Relaxed structures from a DFT study of Cu on Zr's site in ZrSiO4 (I41/amd)

They can include metastable forms and reference structures, such as a clean host or a free molecule. Learned potentials proposed many of the starting structures, and made any amorphous part.

A periodic cell (CuO64Si16Zr15, net moment 3 μB), relaxed in HSE06 with forces of up to 0.13 eV/Å left:
96
Lattice="6.6226 -6.6226 5.988 6.6226 6.6226 5.988 -6.6226 -6.6226 5.988" pbc="T T T"
O -1.216 -1.656 2.671
O 1.216 -1.656 2.671
Si 0 -1.656 3.745
Zr 3.312 1.654 3.744
O 3.348 -2.87 4.165
O 3.349 -0.443 4.166
O 0 -2.866 4.827
O 0 -0.445 4.825
Zr 0.001 -4.961 5.244
Si 3.386 -1.658 5.25
O -4.518 -4.982 5.658
O -2.091 -4.965 5.66
O 2.092 -4.965 5.661
O 4.519 -4.982 5.659
O 2.091 1.652 5.66
O 4.518 1.671 5.658
O 2.149 -1.656 6.317
O 4.609 -1.661 6.333
Cu 6.622 -1.674 6.32
Si -3.308 -4.969 6.738
Si 3.309 -4.969 6.738
Zr 0.002 -1.655 6.734
Si 3.308 1.656 6.737
Zr 6.622 4.965 6.743
O 6.624 -3.723 7.096
O 6.623 0.419 7.101
O 0 -6.176 7.172
O 6.623 -6.164 7.168
O 0 -3.741 7.165
O 6.623 2.858 7.17
O -3.313 -6.186 7.815
O 3.314 -6.186 7.815
O -3.302 -3.754 7.814
O 3.303 -3.754 7.814
O 3.306 0.44 7.813
O 3.312 2.873 7.814
Zr -3.323 -8.28 8.234
Zr 3.324 -8.28 8.232
Si 0.001 -4.959 8.244
Si 6.623 -4.898 8.211
Zr 3.318 -1.657 8.215
Si 6.623 1.593 8.213
O -1.22 -8.277 8.622
O 1.221 -8.277 8.622
O -1.215 -1.657 8.646
O 1.216 -1.657 8.646
O 5.361 -1.66 8.821
O 7.885 -1.661 8.824
O -1.216 -4.968 9.319
O 1.216 -4.969 9.32
O 5.412 -4.933 9.307
O 7.834 -4.933 9.307
O 5.411 1.626 9.31
O 7.834 1.626 9.309
Si 0 -8.276 9.665
Zr 3.312 -4.968 9.73
Si 0.001 -1.659 9.731
Zr 3.311 1.655 9.729
Zr 9.934 1.655 9.732
Si 6.62 -1.657 9.804
O 3.299 -2.871 10.147
O 9.945 -2.87 10.146
O 3.298 -0.441 10.147
O 9.947 -0.441 10.147
O 3.275 -9.492 10.153
O 3.274 -7.067 10.155
O 0 -9.496 10.739
O 0 -7.069 10.748
O 0.001 -2.87 10.814
O 0 -0.447 10.814
O 6.623 -2.873 10.862
O 6.623 -0.439 10.859
Si 3.237 -8.28 11.24
Zr 6.623 -4.975 11.231
Si 3.304 -1.655 11.225
Si 9.942 -1.655 11.225
Zr 0 -11.606 11.259
Zr -0.001 -4.959 11.265
O 2.105 -4.952 11.646
O 4.532 -4.971 11.648
O 2.014 -8.284 12.323
O 4.475 -8.279 12.306
O 2.09 -1.657 12.306
O 4.52 -1.656 12.297
O 8.725 -1.656 12.296
O 11.156 -1.657 12.305
Si 3.315 -4.967 12.725
Zr 6.623 -1.655 12.733
O 6.623 -6.194 13.152
O 6.623 -3.758 13.161
O 3.317 -6.182 13.801
O 3.311 -3.751 13.802
Zr 3.308 -8.279 14.204
Si 6.623 -4.977 14.232
O 5.407 -4.97 15.307
O 7.838 -4.97 15.308

A periodic cell (CuO64Si16Zr15, charge -1, net moment 2 μB), relaxed in HSE06:
96
Lattice="6.6226 -6.6226 5.988 6.6226 6.6226 5.988 -6.6226 -6.6226 5.988" pbc="T T T"
O -1.214 -1.655 2.682
O 1.215 -1.655 2.682
Zr 3.312 1.66 3.745
Si 0 -1.655 3.761
O 3.342 -2.87 4.16
O 3.343 -0.443 4.161
O 0 -2.874 4.83
O 0 -0.436 4.829
Zr -0.001 -4.98 5.235
Si 3.375 -1.657 5.251
O -4.523 -4.97 5.662
O -2.094 -4.964 5.663
O 2.094 -4.964 5.662
O 4.523 -4.97 5.662
O 2.093 1.65 5.662
O 4.522 1.658 5.662
O 2.144 -1.656 6.313
O 4.611 -1.662 6.312
Cu 6.623 -1.677 6.321
Si -3.31 -4.966 6.74
Si 3.31 -4.966 6.74
Si 3.31 1.652 6.74
Zr 0 -1.657 6.755
Zr 6.623 4.966 6.755
O 6.623 -3.733 7.088
O 6.623 0.428 7.093
O 0.001 -6.183 7.163
O 6.623 -6.167 7.17
O 0.001 -3.753 7.165
O 6.623 2.862 7.173
O -3.315 -6.188 7.811
O 3.315 -6.187 7.811
O -3.304 -3.76 7.823
O 3.305 -3.76 7.824
O 3.306 0.446 7.823
O 3.313 2.874 7.811
Zr -3.321 -8.279 8.235
Zr 3.322 -8.279 8.237
Si 0 -4.968 8.242
Si 6.623 -4.899 8.21
Zr 3.393 -1.657 8.241
Si 6.623 1.593 8.211
O -1.222 -8.278 8.611
O 1.223 -8.278 8.611
O -1.215 -1.657 8.649
O 1.216 -1.657 8.649
O 5.311 -1.658 8.82
O 7.936 -1.658 8.821
O -1.214 -4.981 9.319
O 1.215 -4.981 9.319
O 5.41 -4.936 9.304
O 7.835 -4.935 9.304
O 5.41 1.629 9.306
O 7.836 1.629 9.306
Si 0 -8.276 9.651
Zr 3.31 -4.963 9.735
Si 0 -1.659 9.726
Si 6.623 -1.655 9.722
Zr 3.313 1.649 9.733
Zr 9.934 1.65 9.731
O 3.281 -9.494 10.148
O 3.28 -7.065 10.149
O 3.259 -2.887 10.176
O 9.988 -2.887 10.176
O 3.259 -0.426 10.176
O 9.987 -0.426 10.176
O 0 -9.495 10.728
O 0 -7.07 10.738
O 0 -2.869 10.822
O 6.623 -2.87 10.838
O 0 -0.447 10.821
O 6.623 -0.441 10.837
Si 3.248 -8.28 11.238
Zr 6.623 -4.953 11.224
Si 3.289 -1.656 11.229
Si 9.957 -1.657 11.229
Zr 0 -11.606 11.262
Zr 0.001 -4.96 11.268
O 2.101 -4.965 11.651
O 4.53 -4.972 11.651
O 2.012 -8.285 12.299
O 4.479 -8.279 12.3
O 2.083 -1.656 12.324
O 4.511 -1.656 12.297
O 8.735 -1.656 12.297
O 11.162 -1.656 12.324
Si 3.313 -4.97 12.728
Zr 6.623 -1.656 12.681
O 6.623 -6.182 13.152
O 6.623 -3.751 13.153
O 3.317 -6.177 13.811
O 3.31 -3.748 13.799
Zr 3.231 -8.28 14.227
Si 6.623 -4.968 14.229
O 5.409 -4.957 15.307
O 7.838 -4.957 15.307

A periodic cell (CuO64Si16Zr15, charge -2, net moment 1 μB), relaxed in HSE06:
96
Lattice="6.6226 -6.6226 5.988 6.6226 6.6226 5.988 -6.6226 -6.6226 5.988" pbc="T T T"
O -1.221 -1.654 2.68
O 1.223 -1.654 2.68
Si 0 -1.653 3.746
Zr 3.318 1.663 3.743
O 3.348 -2.866 4.167
O 3.347 -0.441 4.168
O 0.001 -2.871 4.818
O 0.001 -0.433 4.815
Zr 0 -4.975 5.233
Si 3.376 -1.654 5.265
O -4.518 -4.971 5.654
O -2.093 -4.961 5.664
O 2.094 -4.962 5.664
O 4.519 -4.971 5.654
O 2.094 1.653 5.664
O 4.519 1.664 5.654
O 2.119 -1.654 6.302
O 4.572 -1.656 6.356
Cu 6.624 -1.657 6.619
Si -3.313 -4.965 6.737
Si 3.314 -4.964 6.737
Zr 0 -1.653 6.742
Si 3.314 1.657 6.737
Zr 6.623 4.969 6.732
O 0.001 -3.747 7.145
O 6.623 -3.748 7.104
O 6.623 0.446 7.109
O 0.001 -6.17 7.163
O 6.623 -6.186 7.178
O 6.623 2.883 7.177
O -3.315 -6.184 7.81
O 3.316 -6.184 7.81
O -3.311 -3.759 7.819
O 3.312 -3.759 7.819
O 3.315 0.45 7.818
O 3.314 2.877 7.81
Zr -3.302 -8.277 8.238
Zr 3.303 -8.277 8.24
Si 0 -4.951 8.236
Si 6.623 -4.921 8.208
Zr 3.384 -1.654 8.229
Si 6.623 1.62 8.21
O -1.217 -8.272 8.604
O 1.219 -8.272 8.603
O -1.215 -1.653 8.642
O 1.216 -1.653 8.642
O 5.315 -1.656 8.838
O 7.932 -1.656 8.838
O -1.228 -4.932 9.29
O 1.229 -4.932 9.29
O 5.411 -4.942 9.307
O 7.836 -4.942 9.308
O 5.41 1.64 9.308
O 7.836 1.64 9.309
Si 0.001 -8.277 9.699
Zr 3.306 -4.96 9.733
Si 0 -1.655 9.727
Si 6.623 -1.653 9.746
Zr 3.307 1.652 9.731
Zr 9.941 1.652 9.73
O 3.276 -9.49 10.155
O 3.277 -7.063 10.156
O 3.266 -2.884 10.173
O 9.981 -2.884 10.173
O 3.267 -0.424 10.174
O 9.979 -0.423 10.173
O 0 -9.577 10.628
O 0 -6.99 10.646
O 0 -2.871 10.812
O 0 -0.44 10.814
O 6.623 -0.434 10.849
O 6.623 -2.871 10.851
Zr 0.001 -11.533 11.238
Zr 0.001 -5.024 11.242
Zr 6.623 -4.954 11.223
Si 3.294 -1.654 11.226
Si 9.952 -1.654 11.226
Si 3.247 -8.276 11.253
O 2.105 -4.959 11.643
O 4.531 -4.969 11.652
O 2.052 -8.279 12.344
O 4.505 -8.276 12.29
O 2.093 -1.653 12.321
O 4.516 -1.654 12.293
O 8.73 -1.654 12.293
O 11.153 -1.653 12.321
Si 3.31 -4.966 12.725
Zr 6.623 -1.653 12.717
O 6.624 -6.183 13.13
O 6.624 -3.758 13.155
O 3.309 -6.172 13.806
O 3.31 -3.746 13.798
Zr 3.239 -8.276 14.216
Si 6.623 -4.98 14.223
O 5.394 -5.007 15.276
O 7.853 -5.007 15.276

A periodic cell (CuO64Si16Zr15, charge -3), relaxed in HSE06 with forces of up to 0.16 eV/Å left:
96
Lattice="6.6226 -6.6226 5.988 6.6226 6.6226 5.988 -6.6226 -6.6226 5.988" pbc="T T T"
O -1.227 -1.657 2.682
O 1.227 -1.657 2.683
Si 0 -1.657 3.741
Zr 3.32 1.662 3.742
O 3.31 -2.87 4.154
O 3.31 -0.443 4.153
O 0.001 -2.883 4.802
O 0.001 -0.43 4.801
Zr -0.001 -4.973 5.236
Si 3.296 -1.656 5.252
O -4.512 -4.974 5.651
O -2.09 -4.964 5.669
O 2.091 -4.964 5.668
O 4.512 -4.974 5.65
O 2.09 1.65 5.668
O 4.513 1.66 5.651
O 2.026 -1.657 6.267
O 4.439 -1.657 6.361
Si -3.312 -4.967 6.737
Si 3.313 -4.967 6.736
Zr -0.001 -1.655 6.75
Cu 6.624 -1.651 6.734
Si 3.312 1.653 6.735
Zr 6.624 4.965 6.723
O 0.001 -3.758 7.142
O 6.623 -3.841 7.11
O 6.623 0.528 7.111
O 6.623 -6.253 7.204
O 0.001 -6.177 7.17
O 6.623 2.939 7.205
O -3.315 -6.189 7.804
O 3.316 -6.189 7.803
O -3.306 -3.767 7.821
O 3.306 -3.768 7.822
O 3.306 0.453 7.82
O 3.316 2.876 7.802
Zr -3.305 -8.281 8.231
Zr 3.306 -8.281 8.236
Si 0 -4.956 8.241
Si 6.623 -4.983 8.22
Zr 3.391 -1.656 8.2
Si 6.623 1.67 8.222
O -1.222 -8.278 8.608
O 1.222 -8.279 8.607
O -1.219 -1.657 8.65
O 1.219 -1.657 8.649
O 5.29 -1.657 8.877
O 7.957 -1.657 8.878
O 5.41 -4.969 9.318
O 7.836 -4.969 9.319
O -1.237 -4.922 9.28
O 1.238 -4.922 9.28
O 5.407 1.656 9.318
O 7.838 1.656 9.318
Si 0.001 -8.279 9.714
Zr 3.304 -4.96 9.734
Si 0 -1.656 9.73
Si 6.623 -1.656 9.745
Zr 3.303 1.647 9.729
Zr 9.944 1.647 9.726
O 3.313 -9.494 10.142
O 3.313 -7.064 10.141
O 3.266 -2.894 10.179
O 9.98 -2.894 10.179
O 3.267 -0.419 10.18
O 9.98 -0.419 10.18
O 0 -9.612 10.583
O 0 -6.946 10.582
O 0 -2.876 10.81
O 0 -0.438 10.811
O 6.624 -2.878 10.851
O 6.623 -0.435 10.853
Si 3.327 -8.279 11.239
Zr 6.621 -4.963 11.23
Si 3.3 -1.657 11.219
Si 9.946 -1.657 11.219
Zr 0.001 -11.511 11.259
Zr 0.001 -5.047 11.259
O 2.11 -4.962 11.64
O 4.533 -4.972 11.657
O 2.184 -8.28 12.348
O 4.596 -8.28 12.255
O 2.1 -1.656 12.316
O 4.522 -1.656 12.288
O 8.725 -1.656 12.289
O 11.144 -1.656 12.317
Si 3.311 -4.969 12.724
Zr 6.622 -1.658 12.725
O 6.624 -6.179 13.132
O 6.624 -3.758 13.159
O 3.317 -6.169 13.808
O 3.307 -3.746 13.791
Zr 3.233 -8.278 14.186
Si 6.623 -4.979 14.228
O 5.386 -5.013 15.268
O 7.86 -5.013 15.268

A periodic cell (CuO64Si16Zr15, charge +1, net moment 2 μB), relaxed in DD-RSH-CAM with forces of up to 0.11 eV/Å left:
96
Lattice="6.6226 -6.6226 5.988 6.6226 6.6226 5.988 -6.6226 -6.6226 5.988" pbc="T T T"
O -1.192 -1.671 2.67
O 1.223 -1.652 2.695
Si 0 -1.661 3.754
Zr 3.311 1.634 3.757
O 3.384 -2.851 4.172
O 3.371 -0.451 4.19
O -0.021 -0.469 4.849
O -0.016 -2.849 4.86
Zr -0.004 -4.968 5.241
Si 3.431 -1.659 5.267
O 4.514 -4.96 5.644
O -4.522 -4.933 5.675
O -2.107 -4.933 5.676
O 2.099 -4.917 5.652
O 2.117 1.637 5.665
O 4.538 1.64 5.659
O 2.177 -1.665 6.322
O 4.612 -1.638 6.375
Si 3.314 -4.941 6.723
Zr 0.146 -1.668 6.726
Si 3.331 1.64 6.739
Si -3.316 -4.94 6.755
Zr 6.658 4.995 6.767
O 6.551 0.378 7.142
O 0.034 -6.166 7.15
O 6.628 -6.117 7.171
O -0.014 -3.745 7.183
O 6.595 -3.647 7.175
Cu 6.431 -1.668 7.181
O 6.634 2.824 7.154
O -3.308 -6.165 7.826
O 3.319 -6.157 7.778
O 3.326 -3.737 7.814
O 3.325 0.434 7.82
O 3.345 2.854 7.805
O -3.33 -3.752 7.865
Zr 3.34 -8.274 8.175
Si 0.017 -4.974 8.244
Si 6.625 -4.883 8.23
Si 6.602 1.592 8.226
Zr -3.287 -8.266 8.254
Zr 3.326 -1.641 8.261
O 1.238 -8.391 8.538
O -1.163 -1.661 8.621
O 7.834 -1.655 8.605
O -1.17 -8.168 8.672
O 1.24 -1.663 8.655
O 5.423 -1.657 8.77
O 1.226 -4.939 9.317
O 5.424 -4.927 9.324
O 7.829 -4.943 9.323
O 5.406 1.642 9.324
O 7.813 1.634 9.308
O -1.168 -5.04 9.354
Si 0.071 -8.477 9.634
Zr 3.326 -4.931 9.71
Si 0.029 -1.659 9.734
Zr 3.292 1.659 9.735
Zr 9.938 1.674 9.729
Si 6.701 -1.658 9.779
O 3.272 -7.028 10.038
O 3.15 -9.458 10.106
O 9.991 -2.865 10.187
O 3.323 -2.847 10.169
O 9.966 -0.451 10.181
O 3.323 -0.438 10.172
O -0.077 -9.704 10.569
O 0.522 -7.249 10.742
O 0.018 -2.871 10.811
O 6.693 -2.864 10.835
O 0.02 -0.472 10.825
O 6.688 -0.446 10.826
Si 3.006 -8.197 11.08
Zr -0.014 -11.592 11.221
Zr 6.622 -4.975 11.236
Zr 0.023 -4.907 11.259
Si 9.982 -1.654 11.256
Si 3.329 -1.643 11.251
O 1.388 -7.902 11.664
O 2.104 -4.973 11.661
O 4.516 -4.997 11.658
O 4.544 -1.65 12.32
O 8.763 -1.652 12.295
O 11.191 -1.653 12.318
O 2.12 -1.65 12.328
O 3.911 -8.27 12.367
Si 3.312 -4.978 12.742
Zr 6.648 -1.656 12.717
O 6.637 -6.223 13.122
O 6.594 -3.796 13.155
O 3.253 -6.177 13.834
O 3.33 -3.753 13.809
Si 6.616 -5.024 14.218
Zr 3.383 -8.269 14.358
O 5.39 -5.1 15.26
O 7.842 -5.058 15.269

A periodic cell (CuO64Si16Zr15, net moment 3 μB), relaxed in DD-RSH-CAM:
96
Lattice="6.6226 -6.6226 5.988 6.6226 6.6226 5.988 -6.6226 -6.6226 5.988" pbc="T T T"
O -1.215 -1.654 2.682
O 1.203 -1.654 2.672
Si -0.002 -1.655 3.749
Zr 3.313 1.652 3.743
O 3.335 -2.864 4.153
O 3.337 -0.45 4.155
O 0.009 -2.859 4.83
O 0.009 -0.45 4.828
Zr -0.001 -4.958 5.241
Si 3.38 -1.658 5.236
O -4.512 -4.977 5.662
O -2.097 -4.959 5.663
O 2.1 -4.968 5.663
O 4.512 -4.982 5.657
O 2.099 1.654 5.661
O 4.511 1.672 5.657
O 2.164 -1.656 6.312
O 4.61 -1.665 6.289
Cu 6.582 -1.685 6.279
Si -3.307 -4.966 6.737
Si 3.311 -4.971 6.74
Zr 0.045 -1.656 6.733
Si 3.309 1.658 6.739
Zr 6.62 4.967 6.747
O 6.631 -3.73 7.101
O 6.633 0.433 7.108
O 0 -6.167 7.169
O 6.62 -6.159 7.168
O 0.004 -3.75 7.166
O 6.62 2.858 7.172
O -3.314 -6.173 7.814
O 3.313 -6.182 7.817
O -3.296 -3.756 7.813
O 3.312 -3.764 7.814
O 3.313 0.45 7.812
O 3.31 2.869 7.816
Zr -3.328 -8.279 8.226
Zr 3.319 -8.279 8.241
Si 0.001 -4.961 8.246
Si 6.622 -4.903 8.211
Zr 3.374 -1.657 8.224
Si 6.622 1.603 8.216
O -1.217 -8.277 8.614
O 1.209 -8.277 8.615
O -1.179 -1.658 8.648
O 1.228 -1.658 8.644
O 5.369 -1.655 8.742
O 7.912 -1.665 8.91
O -1.209 -4.967 9.318
O 1.208 -4.973 9.321
O 5.419 -4.938 9.306
O 7.827 -4.928 9.305
O 5.418 1.635 9.31
O 7.828 1.623 9.309
Si -0.004 -8.276 9.656
Zr 3.309 -4.964 9.733
Si 0.033 -1.66 9.734
Zr 3.31 1.65 9.733
Zr 9.935 1.657 9.731
Si 6.496 -1.655 9.812
O 9.938 -2.856 10.14
O 9.945 -0.453 10.141
O 3.262 -9.484 10.166
O 3.261 -7.075 10.167
O 3.292 -2.87 10.16
O 3.292 -0.442 10.16
O -0.002 -9.481 10.74
O -0.003 -7.091 10.756
O 0.011 -2.864 10.816
O 0.011 -0.454 10.814
O 6.595 -2.867 10.856
O 6.592 -0.443 10.856
Zr 6.622 -4.976 11.228
Si 3.293 -1.656 11.226
Si 9.941 -1.655 11.227
Zr 0.003 -11.606 11.262
Si 3.221 -8.28 11.255
Zr 0.003 -4.964 11.27
O 2.112 -4.957 11.65
O 4.526 -4.977 11.65
O 2.007 -8.286 12.346
O 4.47 -8.279 12.307
O 2.092 -1.656 12.313
O 4.504 -1.657 12.299
O 8.729 -1.655 12.294
O 11.148 -1.656 12.304
Si 3.317 -4.971 12.725
Zr 6.619 -1.655 12.727
O 6.627 -6.186 13.152
O 6.624 -3.767 13.157
O 3.324 -6.181 13.8
O 3.311 -3.763 13.802
Zr 3.397 -8.279 14.194
Si 6.624 -4.976 14.231
O 5.415 -4.973 15.305
O 7.83 -4.967 15.308

A periodic cell (CuO64Si16Zr15, charge -1, net moment 2 μB), relaxed in DD-RSH-CAM with forces of up to 0.16 eV/Å left:
96
Lattice="6.6226 -6.6226 5.988 6.6226 6.6226 5.988 -6.6226 -6.6226 5.988" pbc="T T T"
O -1.207 -1.655 2.683
O 1.208 -1.655 2.683
Zr 3.314 1.663 3.746
Si 0 -1.655 3.761
O 3.341 -2.864 4.158
O 3.343 -0.45 4.161
O 0 -2.864 4.832
O 0 -0.445 4.831
Zr 0.002 -4.978 5.239
Si 3.38 -1.658 5.249
O -4.514 -4.974 5.663
O -2.1 -4.963 5.664
O 2.101 -4.963 5.665
O 4.516 -4.974 5.664
O 2.1 1.649 5.663
O 4.513 1.661 5.663
O 2.16 -1.656 6.314
O 4.613 -1.664 6.301
Cu 6.623 -1.682 6.288
Si -3.31 -4.968 6.74
Si 3.311 -4.968 6.74
Si 3.31 1.653 6.74
Zr 0.001 -1.655 6.761
Zr 6.622 4.966 6.75
O 6.624 -3.748 7.09
O 6.623 0.45 7.095
O 0 -6.174 7.165
O 6.624 -6.164 7.171
O 0 -3.76 7.166
O 6.623 2.863 7.175
O -3.312 -6.18 7.812
O 3.312 -6.18 7.812
O -3.309 -3.767 7.82
O 3.31 -3.767 7.82
O 3.312 0.452 7.821
O 3.312 2.866 7.812
Zr -3.32 -8.279 8.234
Zr 3.32 -8.279 8.232
Si 0.001 -4.968 8.243
Si 6.623 -4.905 8.212
Zr 3.397 -1.659 8.241
Si 6.623 1.603 8.215
O -1.211 -8.277 8.613
O 1.211 -8.277 8.613
O -1.207 -1.658 8.649
O 1.208 -1.658 8.65
O 5.321 -1.657 8.821
O 7.925 -1.657 8.822
O -1.208 -4.979 9.317
O 1.209 -4.979 9.318
O 5.418 -4.938 9.303
O 7.829 -4.938 9.303
O 5.417 1.633 9.308
O 7.828 1.633 9.307
Si 0 -8.274 9.656
Zr 3.31 -4.96 9.731
Si 0 -1.66 9.726
Si 6.623 -1.655 9.727
Zr 3.309 1.647 9.734
Zr 9.936 1.647 9.736
O 3.282 -9.486 10.147
O 3.28 -7.073 10.149
O 3.265 -2.878 10.176
O 9.981 -2.879 10.176
O 3.266 -0.435 10.175
O 9.98 -0.434 10.176
O 0 -9.48 10.741
O 0 -7.087 10.754
O 0 -2.863 10.819
O 6.622 -2.862 10.838
O 0 -0.453 10.818
O 6.622 -0.447 10.837
Si 3.243 -8.281 11.238
Zr 6.623 -4.956 11.223
Si 3.291 -1.656 11.229
Si 9.955 -1.656 11.229
Zr 0 -11.605 11.263
Zr -0.001 -4.963 11.27
O 2.11 -4.962 11.65
O 4.522 -4.973 11.651
O 2.01 -8.286 12.29
O 4.463 -8.279 12.303
O 2.09 -1.656 12.32
O 4.504 -1.656 12.297
O 8.741 -1.657 12.297
O 11.155 -1.656 12.32
Si 3.313 -4.969 12.728
Zr 6.623 -1.656 12.68
O 6.623 -6.175 13.153
O 6.623 -3.761 13.151
O 3.311 -6.169 13.809
O 3.311 -3.757 13.8
Zr 3.226 -8.28 14.231
Si 6.623 -4.968 14.229
O 5.415 -4.96 15.304
O 7.83 -4.96 15.305

A periodic cell (CuO64Si16Zr15, charge -2, net moment 1 μB), relaxed in DD-RSH-CAM with forces of up to 0.12 eV/Å left:
96
Lattice="6.6226 -6.6226 5.988 6.6226 6.6226 5.988 -6.6226 -6.6226 5.988" pbc="T T T"
O -1.215 -1.655 2.681
O 1.216 -1.654 2.681
Si 0 -1.653 3.746
Zr 3.319 1.664 3.743
O 3.338 -2.86 4.167
O 3.338 -0.448 4.168
O 0 -2.865 4.816
O 0 -0.441 4.815
Zr 0.002 -4.975 5.236
Si 3.36 -1.654 5.262
O -4.51 -4.97 5.655
O -2.099 -4.962 5.665
O 2.101 -4.961 5.666
O 4.511 -4.969 5.655
O 2.101 1.653 5.665
O 4.511 1.662 5.656
O 2.112 -1.654 6.298
O 4.543 -1.655 6.353
Cu 6.623 -1.657 6.626
Si -3.312 -4.965 6.737
Si 3.313 -4.965 6.737
Zr 0.001 -1.653 6.748
Si 3.313 1.657 6.737
Zr 6.623 4.97 6.727
O 0.001 -3.755 7.148
O 6.624 -3.772 7.109
O 6.623 0.47 7.11
O 0.001 -6.163 7.163
O 6.624 -6.19 7.182
O 6.623 2.885 7.183
O -3.314 -6.177 7.809
O 3.315 -6.177 7.809
O -3.312 -3.766 7.817
O 3.313 -3.766 7.817
O 3.315 0.458 7.818
O 3.314 2.869 7.809
Zr -3.304 -8.276 8.238
Zr 3.305 -8.276 8.238
Si 0.001 -4.954 8.236
Si 6.623 -4.936 8.212
Zr 3.383 -1.655 8.223
Si 6.623 1.632 8.213
O -1.209 -8.274 8.607
O 1.211 -8.274 8.608
O -1.207 -1.653 8.645
O 1.209 -1.653 8.646
O 5.329 -1.654 8.822
O 7.917 -1.655 8.823
O -1.221 -4.937 9.289
O 1.222 -4.937 9.29
O 5.417 -4.949 9.308
O 7.83 -4.95 9.308
O 5.417 1.645 9.309
O 7.829 1.646 9.309
Si 0 -8.277 9.702
Zr 3.307 -4.958 9.73
Si 0.001 -1.655 9.728
Si 6.623 -1.654 9.744
Zr 3.304 1.651 9.731
Zr 9.941 1.65 9.733
O 3.285 -9.482 10.155
O 3.285 -7.07 10.156
O 3.274 -2.875 10.172
O 9.972 -2.876 10.172
O 3.275 -0.432 10.172
O 9.972 -0.432 10.172
O 0.001 -9.563 10.642
O 0.001 -6.999 10.654
O 0.001 -2.863 10.81
O 6.623 -2.863 10.847
O 0.001 -0.446 10.81
O 6.623 -0.444 10.845
Zr 0 -11.531 11.243
Zr -0.001 -5.024 11.242
Zr 6.623 -4.956 11.221
Si 3.298 -1.654 11.225
Si 9.948 -1.654 11.225
Si 3.264 -8.277 11.251
O 2.113 -4.961 11.643
O 4.523 -4.969 11.653
O 2.081 -8.277 12.341
O 4.512 -8.276 12.287
O 2.102 -1.654 12.317
O 4.51 -1.654 12.294
O 8.737 -1.654 12.294
O 11.144 -1.654 12.317
Si 3.311 -4.965 12.725
Zr 6.623 -1.653 12.717
O 6.623 -6.173 13.133
O 6.623 -3.766 13.153
O 3.308 -6.164 13.806
O 3.309 -3.754 13.797
Zr 3.241 -8.277 14.213
Si 6.623 -4.977 14.224
O 5.402 -4.999 15.277
O 7.845 -4.999 15.277

A periodic cell (CuO64Si16Zr15, charge -3), relaxed in DD-RSH-CAM with forces of up to 0.12 eV/Å left:
96
Lattice="6.6226 -6.6226 5.988 6.6226 6.6226 5.988 -6.6226 -6.6226 5.988" pbc="T T T"
O -1.221 -1.658 2.686
O 1.221 -1.657 2.685
Si 0 -1.657 3.742
Zr 3.321 1.665 3.742
O 3.305 -2.864 4.152
O 3.305 -0.449 4.153
O 0 -2.878 4.799
O 0 -0.436 4.799
Zr 0.002 -4.971 5.24
Si 3.282 -1.657 5.245
O -4.505 -4.971 5.651
O -2.097 -4.963 5.67
O 2.098 -4.963 5.671
O 4.506 -4.971 5.652
O 2.098 1.649 5.67
O 4.505 1.657 5.652
O 2.02 -1.656 6.256
O 4.41 -1.656 6.36
Si -3.312 -4.967 6.735
Si 3.313 -4.967 6.736
Cu 6.623 -1.652 6.735
Si 3.312 1.653 6.736
Zr 6.623 4.967 6.719
Zr 0.001 -1.656 6.754
O 6.624 -3.869 7.112
O 0 -3.766 7.145
O 6.623 0.557 7.111
O 6.623 -6.26 7.216
O 0 -6.17 7.17
O 6.623 2.946 7.215
O -3.316 -6.181 7.801
O 3.316 -6.182 7.801
O -3.308 -3.774 7.82
O 3.308 -3.774 7.82
O 3.309 0.46 7.821
O 3.317 2.868 7.802
Zr -3.309 -8.279 8.232
Zr 3.309 -8.279 8.232
Si 0.001 -4.958 8.241
Si 6.623 -4.997 8.227
Zr 3.395 -1.658 8.199
Si 6.623 1.684 8.227
O -1.213 -8.28 8.607
O 1.213 -8.28 8.608
O -1.213 -1.657 8.652
O 1.214 -1.657 8.653
O 5.303 -1.657 8.869
O 7.942 -1.657 8.87
O 5.415 -4.975 9.319
O 7.832 -4.975 9.318
O -1.23 -4.928 9.279
O 1.231 -4.928 9.279
O 5.415 1.662 9.319
O 7.831 1.662 9.319
Si 0 -8.279 9.712
Zr 3.303 -4.958 9.728
Si 0 -1.657 9.729
Si 6.623 -1.657 9.748
Zr 3.301 1.645 9.73
Zr 9.944 1.644 9.732
O 3.319 -9.487 10.14
O 3.318 -7.071 10.141
O 3.272 -2.886 10.181
O 9.974 -2.887 10.181
O 3.272 -0.427 10.18
O 9.974 -0.427 10.18
O 0 -9.599 10.59
O 0 -6.96 10.59
O 0.001 -2.869 10.807
O 0.001 -0.444 10.807
O 6.623 -2.87 10.852
O 6.622 -0.443 10.851
Si 3.341 -8.279 11.233
Zr 6.623 -4.966 11.225
Si 3.303 -1.656 11.22
Si 9.944 -1.657 11.22
Zr 0 -11.507 11.261
Zr -0.001 -5.051 11.258
O 2.118 -4.965 11.639
O 4.525 -4.973 11.658
O 4.603 -8.279 12.244
O 2.213 -8.279 12.348
O 2.11 -1.657 12.314
O 4.514 -1.657 12.29
O 8.732 -1.657 12.29
O 11.136 -1.657 12.314
Si 3.31 -4.969 12.724
Zr 6.623 -1.656 12.723
O 6.623 -6.169 13.133
O 6.623 -3.766 13.157
O 3.314 -6.161 13.809
O 3.306 -3.755 13.79
Zr 3.228 -8.28 14.188
Si 6.623 -4.977 14.228
O 5.393 -5.007 15.267
O 7.853 -5.007 15.268
